DFT results

Cs2Ca2H2Cl3F (Cmme); r2SCAN+SOC; volume 25.7 A^3/atom
Sc6Zn5In (Cmmm); LDA; volume 17.8 A^3/atom
selenium(VI) oxide (SeO3) (Cmcm), at 4 GPa; rev-vdW-DF2; volume 15.5 A^3/atom [lab value: SeO3 (P-421c) at ambient pressure: volume = 15.32 Å³/atom (diffraction)]
Ga2Te2ClBr (P-1), P-1 order with 100% unlike pairs; rVV10; volume 32.1 A^3/atom
CoIrLaO6 (P312), at 2 GPa; r2SCAN; volume 12.6 A^3/atom
AlK2F6 (P-3m1), at 15 GPa; PBEsol; volume 10.9 A^3/atom
carbon dioxide (CO2) (P42/mnm); rVV10 (remark: doubtful: two programs disagree under rVV10); volume 14.0 A^3/atom [lab value: CO2 (Pa-3): volume = 14.82 Å³/atom (150 K, diffraction)]
PNO2F6 (C2/m), -2% biaxial strain in the (001) plane; HSE06+D3; volume 11.9 A^3/atom
tantalum disilicide (TaSi2) (C2/m); PET-OMAD-S (machine-learned potential); volume 15.9 A^3/atom [lab value: TaSi2 (P6422): volume = 14.47 Å³/atom (diffraction)]
CdAg3 (P63/mmc), -1.5% biaxial strain in the (0001) plane; PBEsol; volume 17.1 A^3/atom
Mn3Cd11 (C2/m); SevenNet-l3i5 (machine-learned potential); volume 19.8 A^3/atom
monogermane (GeH4) (I-43m); SCAN+rVV10; volume 13.8 A^3/atom
CaSn2Bi2 (P63/mmc); HSE06; volume 37.9 A^3/atom
CSe2 (P42/mnm); HSE06+D3; volume 35.6 A^3/atom
potassium manganese trichloride (KMnCl3) (Pm-3m), -2% biaxial strain in the (111) plane; PBEsol; volume 23.3 A^3/atom
Pd4Nb3Si4 (Immm); PBEsol; volume 15.0 A^3/atom